{"formula": "Fe₆Ga₂N", "sg": "Fm3̄m, cubic", "xc": "revTPSS", "DOS within ~0.2 eV of E_F [states/eV per atom]": 1.015, "spin polarisation near the Fermi level [%]": -14.17, "max. atomic spin moment m_s [μ_B]": 1.989}
{"formula": "AsCuIn₂Se₂", "sg": "I4̄m2, tetragonal", "xc": "r2SCAN", "incompressibility [GPa]": 60}
{"formula": "AlInS₃", "sg": "P6₃/mmc, hexagonal", "case": "-1% biaxial strain parallel to (101̄0)", "xc": "HSE06@PBE", "calculated minimum vertical band gap [eV]": 2.280}
{"formula": "Ta₁₁W", "sg": "Cmmm, orthorhombic", "case": "+1.5% biaxial strain parallel to (001)", "xc": "r2SCAN", "unit-cell parameter a [Å]": 4.729, "lattice parameter b [Å]": 14.19, "lattice parameter c [Å]": 6.483, "mass density [g/cc]": 16.59, "average nearest-neighbor distance ⟨d_NN⟩ [Å]": 2.841, "d_min(W–first shell) [Å]": 2.817}
{"formula": "ZnSn2HgSe4", "sg": "P2/m", "xc": "PBEsol", "mass density [g/cc]": 7.304, "average nearest-neighbor distance ⟨d_NN⟩ [Å]": 2.785, "unit-cell parameter a [Å]": 6.883, "lattice parameter b [Å]": 4.050, "lattice parameter c [Å]": 7.099, "lattice parameter β (conventional cell) [°]": 109.8}
{"formula": "CsCl-type InPd", "xc": "LDA", "remark": "doubtful: it includes the strain energy of another functional's geometry", "formation enthalpy [eV/atom]": -0.53, "observed": "formation enthalpy -122.8 kJ/mol (powder, 320 K, liquid-tin solution calorimetry)"}
{"formula": "SeTe₂", "sg": "R3m, rhombohedral", "case": "+1.2% biaxial strain parallel to (0001)", "xc": "rev-vdW-DF2", "E(ε) − E(0) [meV atom⁻¹]": 1.761, "avg. in-plane stress (+ = tension) [GPa]": 0.782}
{"formula": "InN₄P₃", "sg": "Cm, monoclinic", "xc": "r2SCAN", "remark": "doubtful: it relaxed to a cell whose proportions differ from the given one's by over 8%", "DOS within ~0.2 eV of E_F [states/eV per atom]": 0.131}